Simulation summary

Compound, Symmetry, System, Theory, Remark, Result, measured
Pt2S2Se4Sn, "P3m1, trigonal", -, SOGGA11, doubtful: it includes the strain energy of another functional's geometry, formation energy -0.21 eV/atom, -
CuNi4Pt3, "I4/mmm, tetragonal", -, rMS-RPBEl, doubtful: it includes the strain energy of another functional's geometry, formation energy -0.08 eV/atom, -
CMg2NTi4, "P-3m1, trigonal", -2% uniaxial strain along [0001], DFT (r2SCAN), -, density of states within about 0.2 eV of the Fermi energy 0.595 states/eV per atom; E_strained − E_unstrained 4.088 meV atom⁻¹; axial stress under uniaxial loading (tensile positive) -4.300 GPa, -
BiI6KMg, "P312, trigonal", at 3 GPa, PBEsol+D3(BJ), -, calculated min. direct gap 2.582 eV, -
Ni2Sc7Te2, "Imm2, orthorhombic", -, hybrid DFT (HSE06), -, cell volume per atom 21.5 A^3/atom, -
AsGa5P2Sb2, "Imm2, orthorhombic", -, DFT (PBEsol), -, transverse elastic wave velocity in the polycrystal 2.792 km/s; elastic Debye temperature θD 320.8 K, -
MgO2Zn, "I-42d, tetragonal", +1.5% biaxial strain in the (001) plane, rigid-ion Morse (force field), -, cell volume per atom 11.9 A^3/atom, -
MgO6Ta2, "P42/mnm, tetragonal", -1.5% uniaxial strain along [110], hybrid DFT (HSE06), -, calculated Eg 4.50 eV, "MgO6Ta2 (P42/mnm): optical gap = 4.28 eV (at an unstated temperature, from the absorption edge in transmission, on a single crystal)"
BaGeK2SSe3, "P1, triclinic", on the lattice of BaAg2GeSSe3, hybrid DFT (HSE06), -, avg. NN distance rNN 2.559 Å; average of the 5 shortest interatomic distances from the K site 3.094 Å, -
Mg2WN3, C2/c, -, hybrid DFT (HSE06), -, calculated Eg 0.00 eV, -
CaCu2Sn2, "Cmcm, orthorhombic", -, SevenNet-0 (machine-learned potential), -, formation energy -0.31 eV/atom, -
AgGaP2Se6, "P-31c, trigonal", +1% biaxial strain in the (0001) plane, rev-vdW-DF2, doubtful: the gap is so narrow that the bands may be inverted, electron band mass 0.16 m_e, -
Y6ScInN8, P2/m, -, PET-MAD-S 1.6 (machine-learned potential), -, cell volume per atom 14.0 A^3/atom, -
COSe, "R3m, rhombohedral", +1.5% biaxial strain in the (10-10) plane, SevenNet-l3i5+D3(BJ) (machine-learned potential), -, cell volume per atom 26.9 A^3/atom, -
Au2C3Ga2, "R3m, rhombohedral", on the lattice of Au2Al2C3, revTPSS, -, density of states within about 0.2 eV of the Fermi energy 0.372 states/eV per atom, -
Lu2Cr2C3, C2/m, -, DFT (r2SCAN), -, cell volume per atom 12.7 A^3/atom, -